Simulation summary

- Ta4W [No. 166]: HSE06 enthalpy of formation -0.1 eV atom⁻¹
- CdSc2O [No. 160]: LDA calculated electronic band gap 0.0 eV
- CuAsS [No. 164], -2.4% equibiaxial strain in (10-10): PBEsol DOS near EF (about ±0.2 eV) 0.250 states/eV per atom, elastic strain energy 7.489 meV/atom, average in-plane stress (σxx + σyy)/2 (tensile > 0) -2.937 GPa
- NbZn2 [No. 191]: r2SCAN+rVV10 calculated electronic band gap 0.0 eV
- B5P2AsBiSb [No. 1]: PBEsol (remark: doubtful) CBM effective mass 0.28 m_e
- NbZrCN [No. 160]: rVV10 mean atomic volume 12 Å^3/atom
- In4PAsSb2 [No. 111]: PET-OMAD-S (machine-learned potential) (remark: without LO-TO splitting) highest optical phonon frequency at Γ 280 cm-1
- Ga3Sb2N [No. 36]: PET-OMAD-S (machine-learned potential) ΔE_mix vs. P63mc GaN and P63mc GaSb 163.2 meV/atom
- YbNi4Cd [No. 216], (111) biaxial strain, ε∥ = -3%, ε⊥ = 0: PBEsol lowest Γ-point phonon frequency excluding acoustic modes (imaginary reported as negative) 139.5 cm-1
- In3AlAs4 [No. 156]: PET-OMAD-S (machine-learned potential) mean atomic volume 27 Å^3/atom
- K2Li3I5 [No. 12], under +3.6% shear between [001] and [010]: HSE06 calculated lowest direct bandgap 4.904 eV, elastic strain energy 0.933 meV/atom, shearing stress 0.235 GPa
- CdGeTeO6 [No. 149]: LDA mean atomic volume 11 Å^3/atom
- Nb4InZnC2 [No. 187]: MACE-MPA-0 (machine-learned potential) (remark: without LO-TO splitting) highest optical phonon frequency at Γ 511 cm-1
- Mg4TeSe3 [Pm-3m], +2% biaxial strain in the (111) plane, other dimensions held: PET-OMat-S (machine-learned potential) lowest Γ-point phonon frequency excluding acoustic modes (imaginary reported as negative) 48.11 cm-1
- BaCrF6 [No. 166]: PBEsol mean atomic volume 14 Å^3/atom; vs lab value: volume = 13.83 Å³/atom (diffraction)
- CoB [P-6m2]: SCAN DOS near EF (about ±0.2 eV) 0.391 states/eV per atom, average Fermi velocity 2.287 10⁵ m/s